TaHf2C2N (space group No. 156) / MACE-MPA-0 (machine-learned potential) / elastic constant C44 170.5 GPa / Poisson's ratio (Hill average) 0.257 / longitudinal speed of sound in a polycrystal 6.274 km/s / transverse speed of sound in a polycrystal 3.589 km/s / elastic Debye temperature 521.4 K
CuPdCa3 (space group No. 11), (0 1 0) surface, t_film = 4.2 Å / HSE12s+SOC / density of states within about 0.2 eV of the Fermi level 0.574 states/eV per atom
Sc6Se5S (space group No. 12), (0 1 0) surface, t_film = 17.1 Å / r2SCAN / work function 2.98 eV
NbAlCN (space group No. 156), neutral vacancy on the niobium sublattice (VNb) (next to 4 C), periodic cell with 36 atoms / HSE06 / density of states within about 0.4 eV of the Fermi level 0.247 states/eV per atom
PdKCsH2 (space group No. 107), neutral vacancy on the hydrogen sublattice (VH) (5-fold site), 25-atom supercell, referenced to the pure elements / LDA (remark: doubtful: it includes the strain energy of another functional's geometry) / formation energy 1.70 eV
Rh2PtCuAl8 (space group C222), neutral Al-on-Cu antisite, 48-atom cell, from the pure elements / r2SCAN+rVV10 (remark: doubtful) / formation energy 0.60 eV
AuNi4Ho (space group No. 216), lutetium-on-holmium substitution (LuHo), on 1 of 4 sublattice sites / SevenNet-0 (machine-learned potential) / substitution energy -0.09 eV
Mo3V (space group No. 71), (0 1 0) surface, t_film = 4.4 Å / N12 / work function 4.15 eV
VMo (space group Fd-3m), (110) surface, 17.2 Å film / r2SCAN+D3(BJ)-ATM / surface energy 3.19 J/m²
Bi2TbLi3 (space group No. 164) / MACE-MPA-0 (machine-learned potential) / formation energy -0.68 eV per atom
TlScGeBr6 (space group No. 149), lead-on-thallium substitution (PbTl), on 1 of 6 sublattice sites / r2SCAN / substitution energy 1.73 eV
OsRb2O4 (space group No. 121) / sX-LDA / computed smallest direct gap 2.227 eV
Ga2InTe3 (space group No. 8) / r2SCAN+D3(BJ) / lattice constant a 17.85 Å / lattice constant b 4.157 Å / lattice constant c 10.75 Å / density 5.460 g/cm³ / mean distance to the nearest neighbour 2.618 Å / β of the conventional cell 103.7 °
U3H2O10 (space group No. 2), phosphorus-on-oxygen substitution (PO) (site 5 of 5), on 1 of 20 sublattice sites / PBEsol / net spin moment of the cell 1 μB / largest spin moment on one atom 0.426 μB
W4NbTa (space group No. 164) / optPBE-vdW / density of states within about 0.2 eV of the Fermi level 0.437 states/eV per atom
Al3Au2IrZrHf2 (space group No. 38), neutral hafnium antisite on the aluminum site (HfAl) (site 2 of 2), periodic cell with 36 atoms / r2SCAN+SOC / density of states within about 0.4 eV of the Fermi level 0.448 states/eV per atom
In3PAs2 (space group P21), neutral As vacancy (site 2 of 2), 24-atom cell / HSE06 / computed widest gap near the Fermi level 0.426 eV / computed gap between filled and empty levels 0.000 eV; vs expt.: undoped In3PAs2 (alloy, F-43m): band gap = 0.7 eV (0 K, transmission edge and photoluminescence)
rhombohedral LAO, tantalum-on-aluminum substitution (TaAl), on 1 of 8 sublattice sites / WC / net spin moment of the cell 2 μB
C3N (space group No. 65), neutral vacancy on the carbon sublattice (VC) (site 1 of 2), periodic cell with 32 atoms / HLE16 / computed widest gap near the Fermi level 0.677 eV / computed gap between filled and empty levels 0.677 eV
Al2IrV (space group No. 225), (1 1 0) surface, t_film = 8.5 Å / LDA / magnetic moment 0.56 μB per atom
RaMnTeO6 (space group P312), neutral Ar interstitial, 27-atom cell / HLE16 / net spin moment of the cell 9.002 μB / largest spin moment on one atom 3.425 μB
Sc4Co3Zn (space group P4/mmm), Al substituting for Zn, 1 in 4 / PET-OMat-S (machine-learned potential) / substitution energy -0.13 eV
ZrFe4Si2 (space group P42/mnm) / PBEsol+SOC / magnetic moment 0.79 μB per atom
VMnFeCo (space group F-43m), (110) surface, 6.0 Å film / PBEsol (remark: doubtful) / magnetic moment 1.18 μB per atom